Computed values

| Compound | Symmetry | System | Functional | Remark | Mean atomic volume [Å³ per atom] | experimental value |
|---|---|---|---|---|---|---|
| CoNi3GeSi3 | Pm | - | GFN1-xTB (tight binding) | doubtful: it relaxed to a cell whose proportions differ from the given one's by over 8% | 13.3 | - |
| Zr$_4$Ni$_3$P$_8$ | P$\bar{4}$m2 | - | PBE | - | 15.2 | - |
| HfNF | F$\bar{4}$3m | - | PBE | - | 11.5 | - |
| HgPb | P$\bar{6}$m2 | - | PET-MAD-S 1.6 (machine-learned potential) | - | 28.2 | - |
| Sn$_2$Si$_4$C$_3$Ge$_3$ | Cm | (010) biaxial strain, ε = +2.4% | r2SCAN | - | 17.7 | - |
| WSTe | P$\bar{6}$m2 | - | rVV10 | - | 22.2 | - |
| ordered W$_{0.5}$Mo$_{0.5}$O$_3$ | Fm$\bar{3}$m | - | PBE | - | 13.9 | - |
| ordered Sn$_{0.1}$Ge$_{0.2}$Si$_{0.7}$ | R3m | - | PBE | - | 22.4 | - |
| PtCu$_6$ | R$\bar{3}$m | pressurized to 10 GPa | PBEsol | - | 11.5 | - |
| zinc-blende ZnO | - | (110) biaxial strain, ε = -3% | WC | - | 11.4 | unstrained ZnO (P63mc): volume 11.90 Å³/atom (293 K, diffraction) |
| BaCuIrAs$_2$ | I$\bar{4}$m2 | - | PBE | - | 21.9 | - |
| TaNbO$_5$ | Pmn2$_1$ | (001) biaxial strain, ε = +3% | SevenNet-0 (machine-learned potential) | - | 14.9 | - |
| TaRuRhCo | Pmmm | +3% [010] uniaxial strain | PET-OMat-S (machine-learned potential) | - | 14.0 | - |
| RuAl2 | I4/mmm | -1% biaxial strain in the (001) plane | PBE | - | 13.8 | - |
| In$_3$P$_2$As | I$\bar{4}$m2 | (100) biaxial strain, ε = +1.6% | r2SCAN | - | 27.2 | - |
| GaP | - | - | LDA | - | 19.7 | volume 20.24 Å³/atom (diffraction) |
| SnSiS | P4/nmm | - | PET-OMat-S (machine-learned potential) | doubtful: it relaxed to a cell whose proportions differ from the given one's by over 8% | 22.3 | - |
| Cr$_3$SnO$_8$ | C2/m | (001) biaxial strain, ε = +2.25% | LDA | - | 9.9 | - |
| ordered Cd$_{0.5}$Zn$_{0.5}$Te | R3m | (0001) biaxial strain, ε = +1% | PET-OMat-S (machine-learned potential) | - | 33.3 | - |
| Hf$_2$ZrC$_3$ | P2$_1$/m | - | PBE | - | 12.8 | - |
| Ga$_2$AlSbAs$_2$ | Cm | (001) biaxial strain, ε = +2% | PET-MAD-S 1.6 (machine-learned potential) | - | 25.4 | - |
| Al$_2$GaP$_2$As | P3m1 | (10$\bar{1}$0) biaxial strain, ε = +3% | GFN1-xTB (tight binding) | - | 22.8 | - |
| LiAuF$_6$ | R$\bar{3}$ | (0001) biaxial strain, ε = +1.6% | SevenNet-0 (machine-learned potential) | - | 13.6 | - |
| Ba$_2$ZrTiO$_6$ | P4mm | - | rSCAN | - | 13.9 | - |